| compound | symmetry | functional | theoretical band gap [eV] | experimental value |
|---|---|---|---|---|
| CaO2 | Pa-3 | r2SCAN meta-GGA | 4.1 | - |
| K2Pd(CN)4 | I41/amd | PBE0 | 6.5 | - |
| Na2TiWO6 | P31c | HSE06 hybrid DFT | 5.1 | - |
| WReAl | P4/mmm | r2SCAN meta-GGA | 0.0 | - |
| K2NbSbO6 | I4/mmm | HSE06 hybrid DFT | 3.8 | - |
| RbAc2CuTeSe3 | Cmcm | HSE06 hybrid DFT | 2.2 | - |
| CeHg3Se2F6 | P321 | HSE06 hybrid DFT | 1.7 | - |
| Ca3Ti2O7 | Cmc21 | HSE06 hybrid DFT | 4.1 | band gap 3.94 eV (single crystal, 300 K, optical absorption) |
| MgSc2S4 | Imma | HSE06 hybrid DFT | 2.0 | MgSc2S4 (Fd-3m): band gap 3.0 eV (powder, 300 K, optical) |
| NaPa3O8 | C2/m | optB86b-vdW | 3.0 | - |
| LiInSiTe4 | I-4 | HSE06 hybrid DFT | 2.3 | - |
| alpha-KHF2 | - | HSE06 hybrid DFT | 9.5 | - |